AgAlSe2 (space group R-3m) | TPSS | calculated smallest valence-to-conduction band gap at the same k-point 1.536 eV [measured: AgAlSe2 (chalcopyrite, I-42d): band gap = 2.55 eV]
Ba2HgO2Br2 (space group C2/m), (010) surface, 8.5 Å film | HISS+SOC | calculated smallest valence-to-conduction band gap at the same k-point 5.063 eV
t-HfO₂ | GW (G0W0@r2SCAN) | calculated smallest valence-to-conduction band gap at the same k-point 6.425 eV [measured: HfO2 (phase not stated): smallest direct gap = 5.9 eV]
KBiS2 (space group P-3m1), (10-10) surface, 14.0 Å film | TPSS | calculated smallest valence-to-conduction band gap at the same k-point 1.853 eV [measured: bulk KBiS2 (alloy, Fm-3m): band gap = 1.23 eV (diffuse reflectance)]
ordered InP₀.₇₅As₀.₂₅, slab model of the (11-20) surface, approximately 10 Å thick, {110} in cubic notation, with antimony replacing the outermost arsenic | r2SCAN+D4 | calculated smallest valence-to-conduction band gap at the same k-point 1.332 eV
In6Ga2TeSe7 (space group Cm), sheet, 1 layer | HSE06+D3 | calculated smallest valence-to-conduction band gap at the same k-point 2.369 eV
Sr₂In₂O₅, slab model of the (100) surface, approximately 14 Å thick, indexed in the ordered unit cell, with Ba on the outermost Sr sites | HSE06 | calculated smallest valence-to-conduction band gap at the same k-point 3.126 eV
ordered Hf₀.₅Ti₀.₅Se₂(1 1 0) slab (space group #74), slab thickness = 10.3 Å | HISS | calculated smallest valence-to-conduction band gap at the same k-point 1.259 eV
YAl3O6 (space group C2/c), (100) surface, 9.6 Å film | HSE12s | calculated smallest valence-to-conduction band gap at the same k-point 4.358 eV
Al₂NP(0 1 0) slab (space group #8), slab thickness = 8.7 Å | HSE06 | calculated smallest valence-to-conduction band gap at the same k-point 2.048 eV
ordered Ge₀.₂₅Si₀.₇₅(0 0 1) slab (space group #59), 10.9-Å-thick slab passivated with hydrogen | HSE06 | calculated smallest valence-to-conduction band gap at the same k-point 1.775 eV
KHg2AlS4 (space group I222) | HSEsol+SOC | calculated smallest valence-to-conduction band gap at the same k-point 2.943 eV | hole conductivity effective mass (directional harmonic mean) 1.430 m_e
K₃BP₂(1 1 0) slab (space group #15), slab thickness = 18.5 Å | HISS | calculated smallest valence-to-conduction band gap at the same k-point 2.325 eV
Ba₂GaSe(0 0 1) slab (space group #63), slab thickness = 4.5 Å | HSE06 | calculated smallest valence-to-conduction band gap at the same k-point 0.551 eV
BaTlSb(10-10) slab (space group #186), slab thickness = 16.7 Å | HSE06 | calculated smallest valence-to-conduction band gap at the same k-point 0.852 eV
Ca₂AuBi(1 1 0) slab (space group #225), slab thickness = 10.6 Å | r²SCAN | calculated smallest valence-to-conduction band gap at the same k-point 0.551 eV
ordered Ga₀.₄Al₀.₆P₀.₂As₀.₈ (space group #44) | GGA-PBEsol | calculated smallest valence-to-conduction band gap at the same k-point 1.241 eV
Ti2Fe3Sb2 (space group R3m), (11-20) surface, 10.4 Å film | GGA-PBEsol (remark: doubtful: the gap is so narrow that the bands may be crossed or inverted) | calculated smallest valence-to-conduction band gap at the same k-point 0.143 eV
ordered MoS₁.₅Te₀.₅ (space group #26) | TASK | calculated smallest valence-to-conduction band gap at the same k-point 1.537 eV
K2NaNbSe4 (space group I-42m), (100) surface, 15.9 Å film | GGA-PBEsol (remark: doubtful: the cells may differ in a second way, such as a distortion that only some of them made, so their differences needn't come from the stated change) | calculated smallest valence-to-conduction band gap at the same k-point 1.601 eV
half-Heusler NaCdAs(1 1 0) slab, slab thickness = 13.8 Å | HISS | calculated smallest valence-to-conduction band gap at the same k-point 0.891 eV
ordered CdS₀.₂Te₀.₈(0 1 0) slab (space group #8), slab thickness = 4.5 Å | r2SCAN+D4 | calculated smallest valence-to-conduction band gap at the same k-point 2.417 eV
Na2ThAg2Se4 (space group C2/m), (001) surface, 20.8 Å film | HISS | calculated smallest valence-to-conduction band gap at the same k-point 2.365 eV
MgBeCd₂Te₄(0 1 0) slab (space group #8), slab thickness = 8.8 Å | HSE06 | calculated smallest valence-to-conduction band gap at the same k-point 2.706 eV
BaPb₂F₅I (space group #129) | HISS | calculated smallest valence-to-conduction band gap at the same k-point 4.492 eV
monoclinic Sr₂ScSbO₆(0 1 0) slab, slab thickness = 5.7 Å | HSE06 | calculated smallest valence-to-conduction band gap at the same k-point 4.098 eV
Na₃Ca₂TaO₆(0 0 1) slab (space group #70), slab thickness = 9.8 Å | HSE06 | calculated smallest valence-to-conduction band gap at the same k-point 3.793 eV
SrCuO6I (space group P312), (11-20) surface, 5.1 Å film | HISS | calculated smallest valence-to-conduction band gap at the same k-point 2.973 eV | max. atomic spin moment ms 0.662 Bohr magnetons
Ba₄SbBr₅(1 1 0) slab (space group #12), slab thickness = 19.0 Å | LDA | calculated smallest valence-to-conduction band gap at the same k-point 1.357 eV
K5AuI4 (space group I4/mmm), (001) surface, 17.3 Å film | HSEsol | calculated smallest valence-to-conduction band gap at the same k-point 3.576 eV
Sc2Se3 (space group P-3m1) | HSE06+D3 | calculated smallest valence-to-conduction band gap at the same k-point 2.865 eV [measured: Sc2Se3 (Fddd): band gap = 2.13 eV]
PbTe(11-20) slab (space group #194), slab thickness = 13.5 Å | HISS | calculated smallest valence-to-conduction band gap at the same k-point 1.247 eV [measured: bulk PbTe (rocksalt, Fm-3m): smallest direct gap = 0.32 eV (300 K, direct)]